First-principles data

| crystal | space group | method | mean atomic volume [Å^3/atom] | measured |
|---|---|---|---|---|
| orthorhombic K₂NiF₅ | P2₁2₁2₁ | r²SCAN+U | 14.2 | - |
| rhombohedral Be₂Al₃SiC₂N₃ | R3m | r²SCAN+rVV10 | 9.5 | - |
| monoclinic La₂Ni₂I | C2/m | r²SCAN | 26.5 | - |
| C11b NbSi2 | I4/mmm | r²SCAN | 14.6 | NbSi2 (P6222): volume 14.60 Å³/atom (diffraction) |
| orthorhombic Cs₂Hg₂ZnSnSb₄ | C222 | HSE | 39.2 | - |
| monoclinic RuN₃Cl₂ | C2/m | r²SCAN+rVV10 | 19.4 | - |
| pilsenite (Bi₄Te₃) | - | r²SCAN+D4 | 33.4 | volume 34.22 Å³/atom (diffraction) |
| Cr12O17S | C2 | r²SCAN+U | 10.1 | - |